compound & space group & case & method & result & observed \\
\hline
GeSe2 (germanium(IV) selenide) & I-42d & - & hybrid DFT (HSE06) & average volume per atom 28.7 Å³ per atom & - \\
Sn6Si3C & R3m & - & PET-MAD-S 1.6 (machine-learned potential) & elastic stiffness coefficient c44 23.24 GPa; polycrystalline Poisson's ratio ν (Hill average) 0.306; Vickers hardness HV from an empirical formula 3.853 GPa; vL (polycrystal) 4.247 km s⁻¹; transverse wave speed cT in a polycrystalline solid 2.245 km s⁻¹; Debye temperature derived from elastic moduli 250.6 K & - \\
Pt8Cu3AgGa4 & Immm & at 2.5 GPa & DFT (PBEsol) & average DOS within approximately ±0.4 eV of the Fermi level 0.260 states/eV per atom & - \\
KBiSn2O6 & R3 & - & optB88-vdW & average volume per atom 14.3 Å³ per atom & - \\
ScInTe2 & P-3m1 & - & PET-MAD-S 1.6 (machine-learned potential) & elastic stiffness coefficient c44 22.14 GPa; polycrystalline Poisson's ratio ν (Hill average) 0.221; vL (polycrystal) 3.199 km s⁻¹; transverse wave speed cT in a polycrystalline solid 1.914 km s⁻¹; Debye temperature derived from elastic moduli 200.2 K & - \\
CrSn2 & P6222 & - & DFT (r2SCAN) & net magnetic moment μ 1.29 μB per atom & - \\
C8H7BrO2 & P-1 & - & r2SCAN+D3(BJ) & longest C bond length in the first coordination shell 1.466 angstrom & - \\
pyrochlore Lu2V2O7 & Fd-3m & no spin & DFT (r2SCAN) & lattice parameter a 9.908 angstrom; volumetric mass density 7.701 g/cc; mean NN distance 1.980 angstrom & Lu2V2O7 (Fd-3m): a = 9.94 Å (powder XRD) \\
ordered Sc3Hf0.5Zr0.5O & Cm & - & MS0 & average DOS within approximately ±0.2 eV of the Fermi level 1.017 states/eV per atom & - \\
V2W7 & P-3m1 & - & DFT (LDA) & average DOS within approximately ±0.2 eV of the Fermi level 0.404 states/eV per atom & - \\
CuCdAlTe3 & Cm & - & MVS & calculated band-gap energy 1.64 eV & - \\
SrSbAsO6 & P312 & +4.5% shear strain between [1-100] and [0001] & DD-RSH-CAM & calculated Eg (direct) 6.982 eV; optical transition energy (median) 13.93 eV & - \\